Ba₂Pt₄GeSb₃ in P4̄m2; r2SCAN; cell volume per atom: 23.5 Å³ per atom
Zr₂Rh in I4/mmm; BEEF-vdW; cell volume per atom: 19.6 Å³ per atom
ordered Cs₀.₅Rb₀.₅H in P4/mmm; PBEsol+D3(BJ); cell volume per atom: 22.7 Å³ per atom
Li₂MgCl₄ in Cmmm; HSE06; cell volume per atom: 19.7 Å³ per atom
Au₂CdSiSe₄ in I4̄2m; rSCAN; cell volume per atom: 25.4 Å³ per atom
Fe₆Al₂N in P4/mmm; r2SCAN (remark: doubtful); cell volume per atom: 11.5 Å³ per atom
CaCu2As2 in P4/nmm; vdW-DF3-opt2; cell volume per atom: 17.6 Å³ per atom
CoPt₂Ni₃Si₆ in P4mm, +1% uniaxial deformation along [110]; r2SCAN; cell volume per atom: 12.6 Å³ per atom
CdBiAsO₅ in P1̄; MACE-MPA-0 (machine-learned potential); cell volume per atom: 15.4 Å³ per atom
TiRu₂Ni₃Al₄ in P4mm; SevenNet-0 (machine-learned potential); cell volume per atom: 13.0 Å³ per atom
CO₂ in P4₂/mnm, 2 GPa; LDA; cell volume per atom: 11.1 Å³ per atom; vs experiment: CO2 (Pa-3) at ambient pressure: volume = 14.82 Å³/atom (150 K, diffraction)
Ta₆FeAlGa in P6̄; PBEsol; cell volume per atom: 16.4 Å³ per atom
Bi2STe2 in P2/m; rev-vdW-DF2; cell volume per atom: 32.0 Å³ per atom; vs experiment: Bi2STe2 (R-3m): volume = 32.29 Å³/atom (diffraction)
La₂Pd₃CuGa₄ in P4̄m2; r2SCAN; cell volume per atom: 19.4 Å³ per atom
Ta₃WB₃ in R3m; PBEsol; cell volume per atom: 12.7 Å³ per atom
NbMoSiC₃ in P3m1; PET-OMat-S (machine-learned potential); cell volume per atom: 12.7 Å³ per atom
HfZr2Ru4Ge2Si2 in Immm; r2SCAN+D3(BJ); cell volume per atom: 15.7 Å³ per atom
Ti₅Mo₄Fe in P4/mmm; PBEsol; cell volume per atom: 14.7 Å³ per atom
ZrPt6Ag in Cmmm, Cmmm order; SevenNet-l3i5 (machine-learned potential); cell volume per atom: 16.4 Å³ per atom
HoSCl in Pmmn, -0.75% uniaxial deformation along [001]; rev-vdW-DF2; cell volume per atom: 26.0 Å³ per atom
ferberite (FeWO₄), (001)-plane biaxial strain: +0.75%; optB88-vdW; cell volume per atom: 11.2 Å³ per atom; vs experiment: unstrained FeWO4 (P2/c): volume = 11.13 Å³/atom (diffraction)
V₃B₄ in Immm, +3% uniaxial deformation along [001]; PBEsol; cell volume per atom: 8.5 Å³ per atom; vs experiment: unstrained V3B4 (Immm): volume = 8.62 Å³/atom (295 K, diffraction)
PbZrSe₃ in Amm2; r2SCAN; cell volume per atom: 29.9 Å³ per atom
Pb2SnTi3O9 in P4/mmm, at 2 GPa; r2SCAN; cell volume per atom: 12.0 Å³ per atom